DFT-r2SCAN predicts that cubic ZrPd₃ (Pm-3m) has a heat of formation of -0.82 eV/atom. Experiment gives ZrPd3 (P63/mmc) a formation enthalpy of -338 kJ/mol.
r2SCAN+rVV10 predicts that monoclinic Ag₃GaI₄ (Cm) has a heat of formation of -0.23 eV/atom.
r2SCAN+U gives monoclinic Y₂Mn₂O₅ (C2/m) a heat of formation of -2.99 eV/atom.
r2SCAN+rVV10 gives monoclinic TiRu₂P₃ (P2₁/m) a heat of formation of -0.79 eV/atom.
r2SCAN+rVV10 gives zinc blende TlSb a heat of formation of 0.13 eV/atom.
DFT-r2SCAN predicts that monoclinic Ca₃MoO₅ (P2₁/c) has a heat of formation of -2.76 eV/atom.
r2SCAN+rVV10 predicts that triclinic PtCu₂P₂ (P1) has a heat of formation of -0.40 eV/atom.
DFT-r2SCAN predicts that monoclinic Ba₂TiSiP₄ (C2/c) has a heat of formation of -0.99 eV/atom.
r2SCAN+rVV10 predicts that Mo2S5 (Cmcm) has a heat of formation of -0.69 eV/atom.
r2SCAN+rVV10 gives Cu5AlO3S (Pca21) a heat of formation of -1.08 eV/atom.
r2SCAN+rVV10 gives rhombohedral Ga₂SnTe (R3m) a heat of formation of -0.12 eV/atom.
DFT-r2SCAN gives monoclinic In₂RuSbO₈ (P2/c) a heat of formation of -1.54 eV/atom.